Computed values

O32 W1 Zr15 [I-42m] / PBE0 / energy of formation -3.46 eV per atom
Bi1 O6 Sb1 W1 [C2] / HSEsol / net moment 0.00 μB per atom
Hf4 N4 Sc1 [I4/m] / r2SCAN meta-GGA / bulk modulus 222 GPa
YSc2Mg2 [Cmcm] / DFT (PBEsol) / volume 24.4 Å³ per atom
As3 Cs1 Pd5 [Cmcm] / r2SCAN meta-GGA / volume 19.9 Å³ per atom
Al3 Cu1 Er3 Ga2(21-30) surface [P-62m] / r2SCAN meta-GGA / surface energy 1.45 J/m²
Cd1 Hg2 S4 Zn1 [I-4] / r²SCAN+rVV10 / bulk modulus 67 GPa
BeSnP2 [I-42d] / r2SCAN meta-GGA / shear modulus 55 GPa / Young's modulus 134 GPa
Ca2 O8 Sn3 [R-3m] / r²SCAN+U, scaled to measurement / energy of Mn²⁺'s emission from r2SCAN+U 2.01 eV
In2 Se1 Sn1 [P-3m1] / r²SCAN+rVV10 / bulk modulus 36 GPa
olivine-type Mn2SiS4 [Pnma] / HSE06 hybrid DFT / computed band gap 2.53 eV
phenakite-type LiZnAsO4 / r²SCAN+rVV10 / shear modulus 26 GPa / Young's modulus 71 GPa
AcTiO3 [Pm-3m], (100) surface / r²SCAN+rVV10 / surface energy 1.43 J/m²
Be2 Ge2 P3 Sb1 [C2] / r2SCAN meta-GGA / energy of formation -0.21 eV per atom
NaRu2O4 [Pnma], (001) surface / r2SCAN meta-GGA / surface energy 1.16 J/m²
Sc2CoGe2 [C2/m], (001) surface / r2SCAN meta-GGA / surface energy 1.38 J/m²
Al1 Ni12 Pt3(113) surface [P4/mmm] / r2SCAN meta-GGA / surface energy 2.05 J/m²
chalcopyrite CdGeAs2, interstitial nitrogen / the study of a defect (r²SCAN, against HSE06's band edges) / defect's formation energy in mid-gap, under the growth that favours it 3.34 eV / interstitial's formation energy in mid-gap, from its element 2.31 eV
Bi3 In5 Se12 [Ia-3d] / HSE06+D3 / volume 26.9 Å³ per atom
B1 Ga1 Ta4 [P4/mcc] / r2SCAN meta-GGA / volume 15.2 Å³ per atom
FePd4 [P4/mmm], elements: metals / r2SCAN meta-GGA / energy of the cheapest swap of two unlike atoms -0.05 eV
Ga1 Ge2 Ir2(01-12) surface [P-3m1] / r2SCAN meta-GGA / surface energy 1.11 J/m²
Fe1 Se3 Ta1 [P21/m] / r²SCAN+rVV10 / energy of formation -0.70 eV per atom
K2AgAs [Cmcm] / HSE06 hybrid DFT / net moment 0.00 μB per atom
B1 C15 Mg32 [Im-3m] / r²SCANh / energy of formation 0.19 eV per atom
Br48 Sb15 Y1 [Cm] / HSE06+D3 / computed band gap with spin-orbit coupling 3.42 eV / density 4.76 g/cm³ / energy above competing phases 21 meV/atom
Th2S3-type Ti2O3 [Pnma], element: Ti / PBEsol+U+V (U and V by linear response) / largest moment of an atom by PBEsol+U+V 0.00 μB
Cs2SnS3 [C2/m] / r²SCAN+rVV10 / energy of formation -1.16 eV per atom
Cd1 Ga2 Se2(0001) surface [R-3m] / r²SCAN+rVV10 / semilocal electron affinity 4.09 eV / semilocal ionisation energy 4.54 eV
SrSi2O5 [Cmce] / HSE06 hybrid DFT / computed least direct gap 6.30 eV / density 4.52 g/cm³ / energy above competing phases 151 meV/atom
cubic perovskite SrZrO3 / r2SCAN meta-GGA / bulk modulus 167 GPa [experimental value: SrZrO3 (Pnma): bulk modulus = 157 GPa (powder, quoted from McKnight et al. and Knight and Bull)]
K1 P3 Si2 [C2/c], scandium dopant on a silicon site / the study of a defect (r²SCAN, against HSE06's band edges) / defect's formation energy in mid-gap, under the growth that favours it 2.32 eV